Computed values

zinc-blende lithium iodide in F-43m / PET-OMAD-S (machine-learned potential) / shear modulus (Hill average): 2.06 GPa / Young's modulus (Hill average): 5.91 GPa / energy relative to the rocksalt structure: 9.12 meV/atom / Poisson's ratio (Hill average): 0.433 / longitudinal speed of sound in a polycrystal: 2.226 km/s / transverse speed of sound in a polycrystal: 0.766 km/s [measured: LiI (Fm-3m): Poisson's ratio = 0.264 (single crystal, 300 K), longitudinal speed of sound = 2.85 km/s (298 K); LiI (NaCl structure, Fm-3m): shear modulus = 10.89 GPa (polycrystal, 298 K, Voigt-Reuss-Hill average of single-crystal constants, from single-crystal elastic constants), Young's modulus = 27.45 GPa (polycrystal, 298 K, Voigt-Reuss-Hill average of single-crystal constants, from single-crystal elastic constants), transverse speed of sound = 1.609 km/s (polycrystal, derived from elastic constants and density, VRH average)]
YLuNi2Sb2 in P-4m2 / DFT (PBEsol) / bulk modulus: 105 GPa